{"compound": "LaB2O4F", "space_group": "Pbca", "method": "DFT (r2SCAN)", "net magnetic moment [μB/atom]": 0.0}
{"compound": "Al3W", "space_group": "I4/mmm", "method": "DFT (r2SCAN)", "formation energy [eV/atom]": -0.1}
{"compound": "Ba4O3", "space_group": "R-3m", "method": "DFT (r2SCAN)", "barrier to sliding [meV/Å²]": 0.37, "barrier to sliding, at the harder gap if there are two [meV/Å²]": 0.37}
{"compound": "HgAg2SiTe4", "space_group": "I-42m", "system": "Ni_Ag center", "method": "the study of a defect (r2SCAN+rVV10, against HSE06's band edges)", "defect's formation energy in mid-gap, under the growth that favours it [eV]": 0.99}
{"compound": "MoNb2O8", "space_group": "P1", "method": "r2SCAN+rVV10, averaged at 300 K", "mean hole mass [mₑ]": 2.29}
{"compound": "Al6TaHf", "space_group": "P4/mmm", "method": "DFT-PBEsol", "calculated band gap [eV]": 0.0}
{"compound": "CdYCsSe3", "space_group": "Cmcm", "method": "QSGW with the vertex", "band gap by QSGW with the vertex [eV]": 3.98, "least direct gap by QSGW with the vertex [eV]": 3.98, "expt.": "optical gap 2.54 eV (for light along the 11.1 Å axis, at an unstated temperature, by optical absorption, on a single crystal)"}
{"compound": "TiBi2O5", "space_group": "Cmc2_1", "method": "DD-r2SCANH with spin-orbit coupling", "excess of the least direct gap over the band gap by DD-r2SCANH [eV]": 0.02}
{"compound": "Zn24Ca7GeO32", "space_group": "P1", "method": "MS2", "formation energy [eV/atom]": -1.7}
{"compound": "PdV2O6", "space_group": "P42/mnm", "method": "r2SCAN+U+rVV10", "volume [Å³/atom]": 10}
{"compound": "dolomite-type SrSnB2O6", "space_group": "R-3", "system": "Cu_i center", "method": "r2SCAN, against HSE06's band edges", "defect's donor level, below the conduction-band bottom [eV]": 1.78, "defect's acceptor level, above the valence-band top [eV]": 3.99, "defect's deepest level, from the nearer band edge [eV]": 1.78}
{"compound": "Hg8Cd3AuTe8S4", "space_group": "Cm", "method": "r2SCAN+rVV10", "net magnetic moment [μB/atom]": 0.0}
{"compound": "Pb8RhSn7Te16", "space_group": "P1", "method": "hybrid DFT (HSE06)", "calculated band gap [eV]": 0.0}
{"compound": "W3HfCs2O12", "space_group": "R-3m", "method": "DFT (r2SCAN)", "volume [Å³/atom]": 16}
{"compound": "PtK2C2", "space_group": "P-3m1", "system": "(10-10) slab", "method": "r2SCAN+rVV10", "surface energy [J/m2]": 0.4}
{"compound": "NaSrSnNbO6", "space_group": "F-43m", "method": "hybrid DFT (HSE06)", "calculated least direct gap [eV]": 5.03}
{"compound": "Ni3Nb3C", "space_group": "Fd-3m", "system": "(111) slab", "method": "RPBE", "adsorption energy of H by RPBE [eV]": -0.744}
{"compound": "TiSnO4", "space_group": "Cmmm", "method": "G0W0@r2SCAN, before the exciton", "calculated band gap by G0W0, before the exciton [eV]": 3.70}
{"compound": "IrOsSc2", "space_group": "Fm-3m", "system": "(111) slab", "method": "DFT-PBEsol", "surface energy [J/m2]": 2.4}
{"compound": "Ga2CaI6", "space_group": "R3", "method": "hybrid DFT (HSE06)", "calculated band gap [eV]": 3.3}
{"compound": "TaZr5Si4", "space_group": "P4/mbm", "method": "DFT (r2SCAN)", "bulk modulus [GPa]": 150}
{"compound": "1T-TiLiS2", "space_group": "P-3m1", "method": "DFT (r2SCAN)", "volume [Å³/atom]": 16, "expt.": "volume 16.03 Å³/atom (diffraction)"}
{"compound": "SrAl2Sb2O7", "space_group": "R-3", "system": "(0001) surface", "method": "band alignment in G0W0 (on r2SCAN's bands)", "ionisation energy by G0W0 at the most stable face [eV]": 6.62, "electron affinity by G0W0 at the most stable face [eV]": 0.99}
{"compound": "hexagonal elpasolite AlNaCs2F6", "space_group": "R-3m", "system": "(11-20) slab", "method": "DFT (r2SCAN)", "surface energy [J/m2]": 0.4}
{"compound": "Pd13Si2", "space_group": "P-1", "method": "DFT (r2SCAN)", "net magnetic moment [μB/atom]": 0.0}
{"compound": "Fe3Si2", "space_group": "R-3m", "system": "(10-11) surface", "method": "DFT (r2SCAN)", "work function [eV]": 4.7}
{"compound": "ZrPbO4", "space_group": "P2/c", "method": "the study of doping limits (r2SCAN, against HSE06's band edges)", "p-type doping limit above the valence-band top [eV]": 0.98, "n-type doping limit below the conduction-band bottom [eV]": -0.01}
{"compound": "AlIn3Sr3", "space_group": "C2/m", "method": "r2SCAN+rVV10", "volume [Å³/atom]": 32}
{"compound": "B20 AlPd", "method": "DFT (LDA)", "density [g/cm³]": 7.97, "energy above competing phases [meV/atom]": -99, "states at Fermi level [per eV per atom]": 0.25, "expt.": "AlPd (rhombohedral, R-3): density 7.75 g/cm³ (298 K, X-ray density, X-ray diffraction)"}
{"compound": "Pd7Fe", "space_group": "Fm-3m", "method": "DFT (r2SCAN)", "mean surface energy of the equilibrium shape [J/m²]": 1.652, "share of the equilibrium shape on its main form of face [%]": 50, "flatness of the equilibrium shape": 1, "elongation of the equilibrium shape": 1, "sphericity of the equilibrium shape": 0.95, "formation energy of a 5 nm particle [eV per atom]": 0.118}
{"compound": "ordered AgIn0.5Al0.5O2", "space_group": "P2/m", "system": "(100) slab", "method": "DFT (r2SCAN)", "surface energy [J/m2]": 0.9}
{"compound": "ZnPd7Ca2P3", "space_group": "I-4m2", "method": "DFT (r2SCAN)", "formation energy [eV/atom]": -0.8}